MgZn2CdTe4 in Pm / PET-MAD-S 1.6 (machine-learned potential) / formation energy -0.7 eV/atom
Pd2PtAl3 in P4/mmm, No. 123 / PBEsol (remark: without LO-TO splitting) / highest zone-center phonon 327 cm-1
CoNi in Pm-3m, No. 221 / HSE06 (remark: without LO-TO splitting) / highest zone-center phonon 237 cm-1
Mg2Pb3S4Se in R3m, No. 160 / r2SCAN+SOC / volume 30 Å³/atom
CoRu3Pd4Si4 in I-42m, No. 121 / PBEsol / volume 14 Å³/atom
K3HCl2 in P-3m1, No. 164, -0.75% uniaxial strain along [11-20] / PBEsol / lowest optical phonon at the zone centre (negative if imaginary) 66.20 cm⁻¹ / mean electronic relative permittivity 2.514 / long-wavelength refractive index (mean over directions) 1.586
LiCaCoH6 in F-43m, No. 216 / PBEsol / static dielectric constant 11
Ti3Se2S4 in C2/m, No. 12, at 1 GPa / HISS (remark: doubtful) / computed band gap 0.7 eV
Ca5Ag in P4/mmm / HSE06 / volume 38 Å³/atom
AgZnSH in R-3m, No. 166 / PBEsol / volume 15 Å³/atom
Cd6S2TeSe3 in Cm / r2SCAN / electron effective mass 0.11 m_e
Cu3Si in P6_3/mmc, No. 194 / PET-MAD-S 1.6 (machine-learned potential) / volume 12 Å³/atom
Sr2NiAl in R3m, No. 160 / PET-OMat-S (machine-learned potential) / formation energy -0.2 eV/atom
Cd2Zn5S7 in R3m, No. 160 / Stillinger-Weber (force field) / lowest optical phonon at the zone centre (negative if imaginary) 36.24 cm⁻¹
Zr3C2N in I4/mmm, No. 139 / LDA / density of states within about 0.2 eV of the Fermi level 0.226 states/eV per atom
V2MoAu in P4/nmm, No. 129 / MACE-MPA-0 (machine-learned potential) / bulk modulus 204 GPa
Sr2Li2HfSe5 in C2/m, No. 12, -1.5% biaxial strain in the (001) plane / PET-OMAD-S (machine-learned potential) / energy relative to the unstrained cell 3.154 meV/atom / mean in-plane stress, positive in tension -1.460 GPa
NaBaAlH6 in F-43m, No. 216 / r2SCAN / density 2.825 g/cm³ / mean distance to the nearest neighbour 1.960 Å / lattice constant a 7.689 Å / mean distance from the Ba site to its 12 nearest neighbours 2.724 Å
PbSn3Te4 in Cmmm / PET-OMat-S (machine-learned potential) / volume 34 Å³/atom
C15 ZrCo2 in Fd-3m, No. 227, -1.6% uniaxial strain along [001] / EAM (force field) / volume 14 Å³/atom [measured: unstrained ZrCo2 (Fd-3m): volume = 13.89 Å³/atom (diffraction)]
MnRh2Al3 in P4/mmm, +1.5% biaxial strain in the (001) plane / revTPSS / magnetic moment 0.4 μB/atom
InAl3P2Sb2 in Cm / PBEsol / computed smallest direct gap 1.007 eV
Ba4N2HI in R-3m, No. 166, +2.25% uniaxial strain along [0001], other dimensions held / AM05 / energy relative to the unstrained cell 2.647 meV/atom / uniaxial stress, positive in tension 1.349 GPa
GePb8C in R3m / LDA / density of states within about 0.2 eV of the Fermi level 0.363 states/eV per atom
BaMgS2O8 in R-3, No. 148, -1.2% biaxial strain in the (10-10) plane / r2SCAN / energy relative to the unstrained cell 1.311 meV/atom / mean in-plane stress, positive in tension -1.402 GPa
Hf2MoSb in P4/mmm, No. 123 / PBEsol / formation energy -0.3 eV/atom
Zn4S2SeTe in Cm, No. 8, on the lattice of Sn4S2SeTe / TASK / computed smallest direct gap 2.306 eV
Ag2ScGaSSe3 in P1, No. 1 / PET-OMAD-S (machine-learned potential) / lowest optical phonon at the zone centre (negative if imaginary) 22.94 cm⁻¹
ZrNiCuAl in P6_3mc, No. 186 / r2SCAN+rVV10 / density of states within about 0.2 eV of the Fermi level 0.554 states/eV per atom
In2Al4N3Sb3 in P3m1 / r2SCAN-L / computed band gap 0.0 eV
RbMg4P2Bi in R-3m, No. 166 / PBEsol (remark: without LO-TO splitting) / highest zone-center phonon 380 cm-1
MoP in P-6m2, +2.4% uniaxial strain along [1-100] / OFR2 / volume 15 Å³/atom [measured: unstrained MoP (P-6m2): volume = 14.35 Å³/atom (diffraction)]